DFT results

compound & space group & system & experiment & method & result \\
\hline
monoclinic TiSrO₃ & #11 & (100) surface plane, 10.8 Å slab & bulk TiSrO3 (perovskite, Pm-3m): band gap = 3.25 eV (ellipsometry) & HSE06 hybrid DFT & calculated band-gap energy 4.8 eV \\
GaTa₂C MAX phase & #194 & Pd substitutional on Ta, site fraction 1/16 & - & r2SCAN meta-GGA & cell length a 3.111 Å; c-axis length 13.54 Å; average bond length at the dopant site (3 nearest neighbors) 2.440 Å; volume change per atom 0.130 % \\